DFT results

LiNiO2 (P21/c); r²SCAN+rVV10; volume per atom: 8.2 Å³ per atom
KTiCuAs2 (I-4m2); r²SCAN+rVV10; volume per atom: 22.4 Å³ per atom
AgBiCdO4 (P2/m); r²SCAN+rVV10; volume per atom: 17.3 Å³ per atom
cubic BiLi₃ (No. 223); DFT (PBE); volume per atom: 19.4 Å³ per atom
cubic VZrF₆ (No. 225); r2SCAN meta-GGA; volume per atom: 16.9 Å³ per atom [expt.: volume = 16.74 Å³/atom (diffraction)]
hexagonal PdEuAs (No. 194); DFT (PBE); volume per atom: 22.4 Å³ per atom
MoO3 (Ima2); r²SCAN+U; volume per atom: 13.7 Å³ per atom [expt.: MoO3 (Pnma): volume = 12.69 Å³/atom (diffraction)]
hexagonal ZrHf₂O₃ (No. 189), spin polarisation off; r2SCAN meta-GGA; volume per atom: 12.5 Å³ per atom
rhombohedral CuNa₃F₄ (No. 160); r²SCAN+rVV10; volume per atom: 12.4 Å³ per atom
orthorhombic IrRh₂Ba₂B₂ (No. 63); r2SCAN meta-GGA; volume per atom: 17.9 Å³ per atom
Cs3MnO3 (P-1); r2SCAN meta-GGA; volume per atom: 24.5 Å³ per atom
monoclinic ordered ZrI₀.₅Br₁.₅ (No. 6); r²SCAN+rVV10; volume per atom: 27.1 Å³ per atom